Simulation summary

With r²SCAN, we obtain for Ba2LaRuO6 (#148) (+0.8% uniaxial strain along [1-100]) an atomic volume of 16 Å³/atom. As measured, unstrained Ba2LaRuO6 (P-1) has a volume of 15.59 Å³/atom (diffraction).
With PBEsol, we obtain for BeCd3SeTe3 (#38) an atomic volume of 29 Å³/atom.
Calculations on Cu6InSn (#187) with HSE06 yield an atomic volume of 14 Å³/atom.
With PBEsol, we obtain for ordered RuAs1.5P0.5 (#6) an atomic volume of 16 Å³/atom.
Calculations on keatite (SiO2) with PBEsol yield an atomic volume of 14 Å³/atom. Experimentally, it has a volume of 13.22 Å³/atom (293 K, diffraction).
With r²SCAN, we obtain for Ti2Si2O7 (#12) (+0.75% uniaxial strain along [010]) (remark: doubtful: it relaxed to a cell whose proportions differ from the given one's by over 8%) an atomic volume of 11 Å³/atom.
With PBEsol, we obtain for PdB (#141) an atomic volume of 10 Å³/atom.
Calculations on Hf4Zr4Mo3WIr4 (#215) with r²SCAN yield an atomic volume of 18 Å³/atom.